First-principles data

Q: What does PET-OMAD-S (machine-learned potential) give for omega-Nb (space group P6/mmm) (-1.5% uniaxial strain along [1-100])?
A: The lowest optical phonon at the zone centre (negative if imaginary) is -184.4 cm⁻¹.

Q: What does BEEF-vdW give for Ta2FeCoNi4 (space group Cmmm)?
A: The magnetic moment is 0.3 μB/atom.

Task: estimate the r2SCAN result for ordered CdS<sub>0.25</sub>Se<sub>0.25</sub>Te<sub>0.5</sub> (space group R3m, #160).
Answer: electron effective mass 0.10 m_e

Task: estimate the PET-OMat-S (machine-learned potential) result for GdTmIn (space group P6<sub>3</sub>/mmc, #194).
Answer: elastic constant C44 27.61 GPa, highest zone-centre vibration of the computed cell 134.9 cm⁻¹, energy of mixing from Tm2In and Gd2In in the P63/mmc structure 11.06 meV/atom, Poisson's ratio (Hill average) 0.277, longitudinal speed of sound in a polycrystal 3.139 km/s and transverse speed of sound in a polycrystal 1.744 km/s

Task: estimate the r2SCAN result for Mg3BeSeTe3 (space group Pmm2).
Answer: calculated band gap 2.6 eV

Q: What does HSE06+BSE give for spinel Si<sub>3</sub>N<sub>4</sub> ([001] axis strained uniaxially by +0.8%)?
A: The refractive index at 589 nm with excitons is 2.262.
When unstrained Si3N4 (phase not stated) is measured, the refractive index is 2 (at 500 nm).

Task: estimate the PBEsol result for Sb<sub>6</sub>GaP<sub>3</sub>As<sub>4</sub> (space group R3m, #160) (using the In<sub>6</sub>GaP<sub>3</sub>As<sub>4</sub> cell parameters) (remark: without LO-TO splitting).
Answer: highest zone-center phonon 241 cm-1

Task: estimate the HISS result for ordered AlSCl<sub>0.5</sub>Br<sub>0.5</sub> (space group Cm, #8) ((010) in-plane biaxial strain of -1.2%).
Answer: calculated smallest direct gap 5.030 eV

Q: What does r2SCAN give for TiNbZn (space group Imm2, #44)?
A: The resistivity at 300 K is 31 μΩ cm.

Q: What does TM give for RbCsY2Se4 (space group P-6m2)?
A: The formation energy is -1.8 eV/atom.

Task: estimate the HSE06+D3 result for CH<sub>2</sub>ClF (space group P2<sub>1</sub>, #4) (under 2 GPa) (remark: without LO-TO splitting).
Answer: highest zone-center phonon 3238 cm-1

Task: estimate the r2SCAN result for defect chalcopyrite CdAl<sub>2</sub>Te<sub>4</sub> (space group I-4, #82).
Answer: volume 33 Å³/atom

Q: What does PBEsol on HSE06 bands + spin-orbit coupling give for AgAlS2 (space group R-3m)?
A: The hole mobility at 300 K (in the basal plane) is 40.01 cm²/(V s), the hole mobility at 300 K (along c) is 23.41 cm²/(V s), the hole mobility at 300 K (in the strained plane, on average) is 40.01 cm²/(V s) and the hole mobility at 300 K (normal to the strained plane) is 23.41 cm²/(V s).

Task: estimate the r2SCAN+rVV10 result for CuPtF<sub>6</sub> (space group R-3, #148).
Answer: density of states within about 0.2 eV of the Fermi level 0.651 states/eV per atom, spin polarisation near the Fermi level -100 % and largest spin moment on one atom 0.788 μB

Q: What does HSE06+D3(BJ) give for ZnSb<sub>2</sub>Se (space group R3m, #160)?
A: The volume is 27 Å³/atom.

Q: What does r2SCAN give for In<sub>6</sub>P<sub>2</sub>AsSb<sub>3</sub> (space group P3m1, #156)?
A: The formation energy is -0.3 eV/atom.

Q: What does HSE06 give for InGaAl3P5 (space group Imm2) (+0.5% biaxial strain in the (001) plane)?
A: The calculated smallest direct gap is 2.285 eV.

Q: What does r2SCAN give for Co<sub>2</sub>FePd<sub>5</sub> (space group I4/mmm, #139)?
A: The volume is 14 Å³/atom.

Task: estimate the rSCAN result for LaCu<sub>5</sub> (space group F-43m, #216).
Answer: density of states within about 0.2 eV of the Fermi level 0.481 states/eV per atom

Task: estimate the GFN1-xTB (tight binding) result for TiMo<sub>3</sub>S<sub>2</sub>Se<sub>6</sub> (space group P3m1, #156) (-4.5% biaxial strain in (0001), no Poisson relaxation) (remark: doubtful: it relaxed to a cell whose proportions differ from the given one's by over 8%).
Answer: energy relative to the unstrained cell 41.46 meV/atom and mean in-plane stress, positive in tension -8.291 GPa

Task: estimate the PET-MAD-S 1.6+D3(BJ) (machine-learned potential) result for AuSbS<sub>2</sub> (space group Cm, #8).
Answer: volume 24 Å³/atom

Q: What does HSE06 give for ordered Mg<sub>0.2</sub>Zn<sub>0.8</sub>S<sub>0.8</sub>Se<sub>0.2</sub> (space group R3m, #160)?
A: The calculated band gap is 2.8 eV.

Q: What does r2SCAN give for Hg4SSeTe2 (space group I-42m) (+2.4% uniaxial strain along [110])?
A: The energy relative to the unstrained cell is 2.179 meV/atom and the uniaxial stress, positive in tension is 0.929 GPa.

Q: What does r2SCAN give for Pt<sub>2</sub>AuIn (space group P4/mmm, #123)?
A: The elastic Debye temperature is 248.3 K.

Q: What does MACE-MPA-0 (machine-learned potential) give for LaCoSi<sub>3</sub> (space group Fmm2, #42)?
A: The volume is 17 Å³/atom.

Task: estimate the MACE-MPA-0 (machine-learned potential) result for Ga<sub>5</sub>AlP<sub>4</sub>Sb<sub>2</sub> (space group Pmm2, #25) ((001) in-plane biaxial strain of +0.75%) (remark: without LO-TO splitting).
Answer: highest zone-center phonon 390 cm-1

Q: What does PBEsol give for RbMgAsBr<sub>5</sub>Cl (space group P1, #1)?
A: The bulk modulus is 15 GPa.

Q: What does PBEsol give for Pb<sub>3</sub>O<sub>4</sub> (space group Pbam, #55) (remark: without LO-TO splitting)?
A: The highest zone-center phonon is 494 cm-1.
In the lab, Pb3O4 (minium, P42/mbc) shows a highest zone-centre phonon of 548 cm⁻¹ (powder, 295 K, micro-Raman).

Q: What does r2SCAN+rVV10 give for SnGeMoSiO6 (space group R3)?
A: The formation energy is -1.9 eV/atom.

Task: estimate the PBEsol result for Rh<sub>2</sub>Cu<sub>3</sub> (space group R-3m, #166).
Answer: Drude plasma energy (along c) 4.702 eV, resistivity times mean free path, ρλ (mean over directions) 8.500 10⁻¹⁶ Ω m², resistivity times mean free path, ρλ (in the basal plane) 9.733 10⁻¹⁶ Ω m², resistivity times mean free path, ρλ (along c) 6.782 10⁻¹⁶ Ω m², Poisson's ratio (Hill average) 0.325 and longitudinal speed of sound in a polycrystal 5.272 km/s

Task: estimate the r2SCAN+D4 result for As<sub>4</sub>O<sub>2</sub>SeS<sub>3</sub> (space group P1, #1).
Answer: hole mass (harmonic mean over directions) 0.626 m_e

Q: What does AM05+U give for Ba<sub>2</sub>ScZrO<sub>6</sub> (space group C2/m, #12) (using the Ba<sub>2</sub>YZrO<sub>6</sub> cell parameters)?
A: The calculated band gap is 0.0 eV.